First-principles data

Formula & Space group & System & Functional & Remark & Result & experiment \\
\hline
B1 strontia & - & at 6 GPa & DFT-r2SCAN & - & unit cell dimension a 5.073 Å; density 5.271 g/cc; average nearest-neighbor distance 2.537 Å; distance from oxygen to the closest atom in its first coordination shell 2.537 Å; maximum first-shell bond length around oxygen 2.537 Å; relative change in volume ΔV/V0 -5.481 % & SrO (cubic, Fm-3m) at ambient pressure: density = 5.1 g/cm³ (298 K); SrO (rock salt, Fm-3m) at ambient pressure: a = 5.15 Å \\
WSe3 (tungsten triselenide) & No. 191 & - & DFT-PBEsol & - & DOS near EF (about ±0.4 eV) 0.710 states/eV per atom & - \\
LaPd5 & No. 191 & -1.5% biaxial strain in the (0001) plane & DFT-r2SCAN & - & mean atomic volume 18.1 Å³/atom & unstrained LaPd5 (P6/mmm): volume = 17.97 Å³/atom (diffraction) \\
Mg2Zn2S3Se & P3m1 & +2.4% biaxial strain in the (10-10) plane & revPBE+SOC & - & CBM effective mass 0.20 m₀ & - \\
Sr2IrNiO6 & I4/m & at 4 GPa & DFT-PBE & doubtful & spin polarization near EF 22.18 % & - \\
Na2Mg5Sn3 & No. 139 & +2.25% biaxial strain in the (001) plane & DFT-PBEsol & - & mean atomic volume 25.9 Å³/atom & - \\
Hf2NiGa8 & P4/mmm & - & DFT-PBE & - & mean atomic volume 16.7 Å³/atom & - \\
PtIrGeSi & No. 31 & - & revPBE & doubtful: it includes the strain energy of another functional's geometry & ΔEf -0.47 eV/atom & - \\
Ag & Fm-3m & - & GFN1-xTB (tight binding) & - & mean atomic volume 18.9 Å³/atom & volume = 16.87 Å³/atom (diffraction) \\
PtOTe & No. 156 & - & DFT-PBE & without LO-TO splitting & highest-frequency Γ mode without LO–TO splitting 299 1/cm & - \\
AgCuCl2 & No. 156 & at 4 GPa & GFN1-xTB (tight binding) & without LO-TO splitting & highest-frequency Γ mode without LO–TO splitting 296 1/cm & - \\
hexagonal titanium diboride & - & at 16 GPa & CHGNet 0.3.0 (machine-learned potential) & without LO-TO splitting & highest-frequency Γ mode without LO–TO splitting 646 1/cm & - \\
CsKHCl & P4mm & - & optB88-vdW & - & ΔEf -1.13 eV/atom & - \\
K2NiF4-type dibarium stannate & - & -2.4% biaxial strain in the (001) plane & vdW-DF-C09 & - & mean atomic volume 16.0 Å³/atom & unstrained Ba2SnO4 (I4/mmm): volume = 16.17 Å³/atom (diffraction) \\
cubic perovskite AgMgF3 & Pm-3m & on the lattice of NaMgF3 & DFT-PBEsol & - & Hill-averaged Poisson ratio 0.308; polycrystalline longitudinal elastic wave velocity vl 5.238 km s⁻¹; polycrystalline shear wave velocity 2.759 km s⁻¹; Debye characteristic temperature from elastic data 401.6 K & - \\
cubic BAs & F-43m & -2.4% biaxial strain in the (001) plane & HSE06@PBE & - & computed band-gap energy 1.54 eV & unstrained BAs (F-43m): band gap = 1.8 eV (approximate value) \\
GaAlNP & No. 25 & - & PET-MAD-S 1.6 (machine-learned potential) & - & incompressibility 124 GPa & - \\
Mg2Sn (dimagnesium stannide) & No. 225 & on the lattice of Mg2Ge & SevenNet-0 (machine-learned potential) & - & Voigt–Reuss–Hill shear modulus 16.91 GPa; aggregate Young's modulus Y (VRH) 47.35 GPa; single-crystal elastic constant C11 96.07 GPa; single-crystal elastic constant C12 69.84 GPa; single-crystal elastic constant C44 20.06 GPa; Hill-averaged Poisson ratio 0.400 & - \\
Pb3HfNb2O9 & No. 65 & - & DFT-r2SCAN & - & DOS near EF (about ±0.4 eV) 0.310 states/eV per atom & - \\
YNbO4 & P21 & - & DFT-PBEsol & doubtful: it includes the strain energy of another functional's geometry & ΔEf -3.16 eV/atom & - \\
CsLiWO4 & F-43m & - & DFT-PBE & - & ΔEf -2.29 eV/atom & - \\
TiN (titanium mononitride) & - & on the lattice of InN & WC & - & single-crystal elastic constant C44 115.7 GPa; Hill-averaged Poisson ratio 0.129 & unstrained TiN (cubic, Fm-3m): Poisson's ratio = 0.19 \\
CdZn2SeTe2 & Cm & on the lattice of CdZn2STe2 & DFT-r2SCAN & - & average nearest-neighbor distance 2.523 Å; average Se-site bond length (4 nearest neighbors) 2.498 Å & - \\
TiCoNiSi6 & No. 156 & - & DFT (LDA) & doubtful: the average over energy may be far from the value at the Fermi level itself, and can even change the other way & DOS near EF (about ±0.2 eV) 0.257 states/eV per atom & - \\
Pb2ZrTiO6 (lead zirconate titanate 50/50) & No. 99 & - & DFT-PBEsol & - & mean atomic volume 13.5 Å³/atom & - \\
FeCoNi2 & Cm & +2% biaxial strain in the (001) plane & DFT (LDA) & - & mean atomic volume 10.4 Å³/atom & - \\
Cd4Zn2S5Te & No. 156 & - & PET-MAD-S 1.6+D3(BJ) (machine-learned potential) & - & ΔEf -0.82 eV/atom & - \\
HfNi2Si2 & No. 139 & at 3 GPa & DFT-PBE & - & mean atomic volume 13.4 Å³/atom & - \\
Ta2WMoSe8 & No. 156 & - & r²SCAN+rVV10 & - & DOS near EF (about ±0.4 eV) 0.335 states/eV per atom & - \\
Ag2PbGeSe4 & No. 40 & - & mBJ & - & CBM effective mass 0.45 m₀ & - \\
Ag6InSn & No. 25 & - & DFT-PBE & - & DOS near EF (about ±0.2 eV) 0.321 states/eV per atom & - \\
WAsI & No. 187 & at 2 GPa & PBE+D3(BJ) & - & DOS near EF (about ±0.2 eV) 0.715 states/eV per atom & - \\